When Bi2GeO5 (Cmc21) is measured, the volume is 14.46 Å³/atom (diffraction).
Q: What does r²SCAN+rVV10 give for Bi₂GeO₅ in Cmc2₁?
A: The volume is 14.4 Å³/atom.

Q: What does r²SCAN+rVV10 give for BeCdSn₂As₄ in I4̄?
A: The volume is 24.8 Å³/atom.

Q: What does DFT (r2SCAN) give for Gd2W4O15 in P21/c?
A: The volume is 16.3 Å³/atom.

Q: What does DFT (r2SCAN) give for Sc₂GeTe in R3̄m?
A: The volume is 23.4 Å³/atom.